First-principles data

## WMoS4 [#6], nanosheet, layer count 1
DFT (LDA) results
electron affinity: 4.25 eV

## HZO (HfZrO4) [#65], (1 0 0)-oriented surface, 10.2 Å thick film
DFT (r2SCAN) results
electron affinity: 4.29 eV

## BiSbTe3 [#160], nanosheet, 3-layer
RPBE+D3 results
remark: doubtful
electron affinity: 4.21 eV

## BiSbSeTe2 [#160], nanosheet, 2-layer
DFT (LDA) results
remark: doubtful
electron affinity: 4.78 eV

## CdI2-type tin diselenide, nanosheet, 2-layer
DFT (LDA) results
electron affinity: 5.62 eV
lab value: SnSe2 (P-3m1): electron affinity = 5.18 eV (n-type)

## Pb2SnSe3 [#164], (11-20)-oriented surface, 8.5 Å thick film
DFT (LDA) results
electron affinity: 4.02 eV

## zinc-blende BP [F-43m], (110) surface, 6.4 Å film
DFT (LDA) results
electron affinity: 5.36 eV

## LiGaSSe [Pmn21], (100) surface, 9.7 Å film
DFT-PBEsol results
electron affinity: 3.83 eV

## Sn2SSe [#31], (1 0 0)-oriented surface, 4.1 Å thick film
DFT (LDA) results
electron affinity: 4.34 eV

## Zn5S2Se2Te [Imm2], (010) surface, 4.0 Å film
DFT (r2SCAN) results
electron affinity: 3.05 eV

## SnPtSe4 [#12], nanosheet, 2-layer
vdW-DF results
electron affinity: 5.12 eV

## VNiSi [#216], (1 1 0)-oriented surface, 7.8 Å thick film
WC results
electron affinity: 4.63 eV

## wurtzite GaN [P63mc], (10-10) surface, 11.0 Å film
DFT-PBE results
electron affinity: 3.98 eV
lab value: electron affinity = 4.06 eV ((10-10) face, scanning tunnelling spectroscopy in vacuum)

## AgP2SbSe6 [C2], sheet, 2 layers
r2SCAN+D3(BJ) results
electron affinity: 4.08 eV

## SrZn2Sb2 [#164], (11-20)-oriented surface, 6.7 Å thick film
DFT-PBEsol results
electron affinity: 3.34 eV

## MgZnO2 [I41/amd], (001) surface, 6.4 Å film
DFT (LDA) results
electron affinity: 3.31 eV

## Mg4Sb2O [#139], (0 0 1)-oriented surface, 21.6 Å thick film
DFT (r2SCAN) results
electron affinity: 4.22 eV

## BiSb3Se3Te3 [#8], nanosheet, 2-layer
DFT (LDA) results
remark: doubtful
electron affinity: 4.43 eV

## Mo2Te3S [#8], nanosheet, 3-layer
rVV10 results
remark: doubtful
electron affinity: 3.87 eV

## PtSiS [P213], (001) surface, 5.8 Å film
HSE06@PBE results
electron affinity: 4.57 eV

## zinc-blende SiGe [F-43m], (110) surface, 3.9 Å film, hydrogen-capped
DFT-PBEsol results
electron affinity: 2.89 eV

## SnSi2Ge3 [#44], (0 1 0)-oriented surface, 12.1 Å thick hydrogen-passivated film
PBE0@PBE results
electron affinity: 2.93 eV

## chromium dioxide (CrO2), slab model of the (001) surface, thickness ≈ 7 Å
DFT (r2SCAN) results
electron affinity: 6.30 eV

## InGaAs2 [#156], (11-20)-oriented surface, 8.4 Å thick film
PBE+D3 results
electron affinity: 3.99 eV

## Cd2SSe [#160], (11-20)-oriented surface, 6.4 Å thick film
DFT (LDA) results
electron affinity: 4.57 eV

## RbAuO2 [#63], (1 0 0)-oriented surface, 11.8 Å thick film
DFT-PBE results
electron affinity: 2.68 eV

## SnPb3S2Se2, nanosheet
DFT (LDA) results
remark: doubtful
electron affinity: 3.16 eV

## Y2Bi2Se3Te3 [#8], nanosheet, layer count 1
PBE+D3(BJ) results
remark: doubtful
electron affinity: 3.71 eV

## carbon (C) [#148], (10-11)-oriented surface, 7.1 Å thick hydrogen-passivated film
DFT-PBE results
electron affinity: 0.38 eV

## BaSrO2, slab model of the (11-20) surface, ~8 Å slab cut parallel to the {110} planes of the cubic parent structure
DFT-PBE results
electron affinity: 1.22 eV

## Na2ReBr6, sheet
DFT-PBEsol results
electron affinity: 5.16 eV

## chalcopyrite CuGaSe2 [I-42d], (110) surface, 5.9 Å film
DFT (LDA) results
electron affinity: 4.95 eV
lab value: CuGaSe2 (I-42d): electron affinity = 4 eV